FeAs (iron arsenide) [P6_3/mmc] by PBEsol (remark: not the ground state) => density of states within about 0.2 eV of the Fermi level 0.889 states/eV per atom, mean Fermi velocity 3.301 10⁵ m/s, spin polarisation near the Fermi level -33.27 %, largest spin moment on one atom 0.893 μB [measured: FeAs (orthorhombic MnP-type, Pnma): ordered moment = 0.5 μB (powder, for Fe, 12 K, neutron diffraction)]
TaTiRu2Rh2Co2 [Pmmm] by PBEsol => density of states within about 0.2 eV of the Fermi level 1.042 states/eV per atom
CSi2 [Imm2] by PBEsol => density of states within about 0.2 eV of the Fermi level 0.136 states/eV per atom
PbSiN2 [P-6m2] by r2SCAN+rVV10 => density of states within about 0.2 eV of the Fermi level 0.559 states/eV per atom, mean Fermi velocity 4.507 10⁵ m/s
AlLiPtSn [F-43m] by PBEsol+SOC => density of states within about 0.2 eV of the Fermi level 0.248 states/eV per atom, mean Fermi velocity 6.461 10⁵ m/s
MoN2Ta [P4/mmm] by WC (remark: doubtful) => density of states within about 0.2 eV of the Fermi level 0.541 states/eV per atom, mean Fermi velocity 6.202 10⁵ m/s
Rb (rubidium) [Im-3m] by r²SCAN => density of states within about 0.2 eV of the Fermi level 0.822 states/eV per atom, mean Fermi velocity 8.247 10⁵ m/s
Al2CaIn2 [Imm2], on the lattice of SrIn2Al2 by PBE => density of states within about 0.2 eV of the Fermi level 0.305 states/eV per atom